When CaZn3SeTe3 (R3m) (at 6 GPa) is calculated with PBEsol, the computed electronic band gap is 1.63 eV.

We ran HSE06 on Fe1 Mn2 Zn1 (#123) (remark: doubtful: the cell isn't fully relaxed) and found that its magnetization M is 2.68 μ_B/atom.

When Rb2OsO2F4 (C2/m) is calculated with PBEsol, the atomic volume is 16.4 A^3/atom.

When CH₅NO₂ (#7) (at 2 gigapascals) is calculated with r²SCAN+D3(BJ), the atomic volume is 7.7 A^3/atom.

We ran PBEsol on Ca4 O1 P1 Sb1 (#107) and found that its lowest optical phonon frequency at Γ (imaginary shown as negative) is 93.95 cm^-1.

We ran PBEsol on Hf4NbVC6 (C2/m) and found that its near-Fermi-level density of states (DOS, window half-width ≈ 0.4 eV) is 0.301 states/eV per atom, its Voigt–Reuss–Hill shear modulus is 199.4 GPa, its E_Hill is 479.5 GPa, its Poisson's ratio from the Hill-averaged bulk and shear moduli is 0.202, its polycrystalline longitudinal elastic wave velocity v_l is 6.889 km/s and its shear sound speed (polycrystalline) is 4.208 km/s.

We ran r²SCAN+SOC on Ge1 Li2 Se4 Zn1 (#121) and found that its formation energy per atom is -0.89 eV/atom.

When Be1 S1 Se2 Te1 Zn3 (#8) is calculated with r2SCAN, the hole effective mass m_h* harmonically averaged over directions is 0.366 m0.

When Co4P4SeS3 (R3) (+1.2% biaxial strain in the (10-10) plane) is calculated with MACE-MPA-0+D3(BJ) (machine-learned potential), the strain energy per atom is 4.010 meV atom⁻¹ and the avg. in-plane stress (+ = tension) is 3.899 GPa.

We ran HSE06 on Ba1 Cu2 Mg2 (#139) (-0.75% uniaxial strain parallel to [001]) and found that its lowest optical phonon frequency at Γ (imaginary shown as negative) is 86.80 cm^-1.

When Cu3 S4 Sc1 (#65) is calculated with vdW-DF-C09, the atomic volume is 15.4 A^3/atom.

We ran WC on Ga1 H1 Na1 (#166) and found that its computed electronic band gap is 0.00 eV.

We ran r²SCAN+rVV10 on W2TiMoSe8 (Pmm2) and found that its atomic volume is 21.0 A^3/atom.

When Ag3 In2 Sr1 (#191) is calculated with PBEsol, the basal-plane resistivity scaling figure of merit (ρ_0λ) is 16.89 10⁻¹⁶ Ω m², the ρ_0λ along c is 12.18 10⁻¹⁶ Ω m², the Poisson's ratio from the Hill-averaged bulk and shear moduli is 0.317, the polycrystalline longitudinal elastic wave velocity v_l is 3.580 km/s, the shear sound speed (polycrystalline) is 1.853 km/s and the Debye temperature from elastic wave velocities is 218.0 K.

We ran SevenNet-l3i5 (machine-learned potential) on hexagonal-diamond Ge (P63/mmc) (+1.2% biaxial strain in the (11-20) plane) (remark: without LO-TO splitting) and found that its highest phonon wavenumber at q = 0 (without LO–TO splitting) is 219 cm^-1. Measurements on unstrained Ge (4-layer polytype, P63/mmc) find a highest zone-centre phonon of 299 cm⁻¹ (powder, Raman).

We ran sX-LDA on B3PAsSb (P3m1) (at 8 GPa) and found that its computed E_g^dir is 2.365 eV.

When Zr3CuGa5 (P-62m) is calculated with vdW-DF-cx (remark: doubtful: it includes the strain energy of another functional's geometry), the formation energy per atom is -0.53 eV/atom.

We ran PBEsol on Cs4 Li2 Na2 Se3 Te1 (#42) (remark: without LO-TO splitting) and found that its highest phonon wavenumber at q = 0 (without LO–TO splitting) is 284 cm^-1.

When Bi1 Co1 Te1 (#31) is calculated with PBEsol, the near-Fermi-level density of states (DOS, window half-width ≈ 0.2 eV) is 0.455 states/eV per atom.

When vanadium diantimonide (#140) (-3% (110) biaxial strain) is calculated with WC, the near-Fermi-level density of states (DOS, window half-width ≈ 0.2 eV) is 0.795 states/eV per atom.

When SiF4 (I-43m) (at 8 GPa) is calculated with r²SCAN+D3(BJ) (remark: doubtful), the volume strain ε_V is -23.87 %.

We ran PBEsol on Mo1 Nb1 P3 Ti1 (#146) and found that its formation energy per atom is -1.03 eV/atom.

When Ga5N4Sb (I-4m2) is calculated with MACE-MPA-0 (machine-learned potential) (remark: doubtful: it relaxed to a cell whose proportions differ from the given one's by over 8%), the bulk elastic modulus is 81 GPa.

When Si2Sb2Te5Se (P1) is calculated with MACE-MPA-0+D3(BJ) (machine-learned potential), the formation energy per atom is -0.13 eV/atom.

We ran r²SCAN+rVV10 on Al3 Co1 (#63) and found that its near-Fermi-level density of states (DOS, window half-width ≈ 0.2 eV) is 0.421 states/eV per atom.

When sodium nickel oxide (#14) (strained +1.5% in shear between [100] and [010]) is calculated with r2SCAN, the lowest optical phonon frequency at Γ (imaginary shown as negative) is 145.4 cm^-1.

When Au1 Sc3 Si2 Y3 (#189) is calculated with HSE12, the computed electronic band gap is 0.00 eV.

We ran TM on Ti2TaMo3 (P4mm) and found that its near-Fermi-level density of states (DOS, window half-width ≈ 0.2 eV) is 1.157 states/eV per atom.

We ran HSE06 on MgCdZn3Se5 (R3m) and found that its computed electronic band gap is 2.03 eV.

When Al2 S1 Te2 (#44) is calculated with PBEsol, the atomic volume is 28.4 A^3/atom.

When Ag1 Cu1 S1 Si1 Te3 Zn1 (#1) is calculated with HISS, the Voigt–Reuss–Hill shear modulus is 24.17 GPa, the E_Hill is 63.34 GPa, the maximum zone-centre vibrational frequency of the computational cell is 464.0 cm^-1, the enthalpy of mixing ΔH_mix from the Cm end members Cu₂ZnSiSTe₃ and Ag₂ZnSiSTe₃ is 6.256 meV atom⁻¹, the Poisson's ratio from the Hill-averaged bulk and shear moduli is 0.310 and the polycrystalline longitudinal elastic wave velocity v_l is 4.002 km/s.

We ran PET-MAD-S 1.6 (machine-learned potential) on Al3 Ga1 O4 (#1) (-2.4% uniaxial strain parallel to [001]) and found that its atomic volume is 14.6 A^3/atom.